formula  space group  system  method  remark  result  measured
TaMn2Co3  Cmmm, #65  -  PBEsol+SOC  -  density of states within about 0.4 eV of the Fermi level 0.641 states/eV per atom; largest spin moment on one atom 3.179 μB; largest orbital moment on one atom, in size 0.060 μB  -
niobium disulphide  P-6m2, #187  2D sheet, 4 layers thick  vdW-DF-C09  doubtful  cleavage energy 0.59 J/m2  -
Cd5S2Se3  Cm, #8  neutral Se monovacancy (site 1 of 3), 30-site supercell  HSE06  -  mean outward shift of the defect site's first shell of neighbours -0.331 Å; largest shift of a host atom 0.656 Å  -
W4C3  R-3m, #166  -  PET-OMat-S (machine-learned potential)  -  bulk modulus 323 GPa  -
In5As2Sb3  Imm2, #44  -  rMS-RPBEl  doubtful: it includes the strain energy of another functional's geometry  formation energy -0.15 eV/atom  -
Zn2NBr  Pna21  C substituting for N, 1 in 8  PBEsol  doubtful  computed widest gap near the Fermi level 1.045 eV  undoped Zn2NBr (Pna21): band gap 3.28 eV
HfTi2MoC2N2  C2, #5  -  PET-OMAD-S (machine-learned potential)  -  volume 10.3 Å³/atom  -
NiCo2Te4  I41/amd, #141  neutral interstitial Ni, 28-site supercell  rMS-RPBEl  -  density of states within about 0.4 eV of the Fermi level 0.391 states/eV per atom  -
SrTl2SnCl6  R3  -  r2SCAN+rVV10  doubtful: it relaxed to a cell whose proportions differ from the given one's by over 8%  computed widest gap near the Fermi level 3.402 eV; computed gap between filled and empty levels 3.402 eV  -
(10-11)-oriented Ta2Mo5 surface  R-3m, #166  7.6 Å thin film  HSE12s  doubtful: it includes the strain energy of another functional's geometry  surface energy 3.66 J/m2  -
alpha-tungsten(VI) oxide  P4/nmm, #129  Bi-on-W substitution, doped with 12.5% bismuth  r²SCAN  -  lattice constant a 5.399 Å; mean distance from the doped site to its 6 nearest neighbours 2.040 Å  -
Ga5P4Sb  Cm  neutral Sb-on-P antisite (site 4 of 4), 30-atom cell  r²SCAN  -  mean outward shift of the defect site's first shell of neighbours 0.192 Å; largest shift of a host atom 0.208 Å  -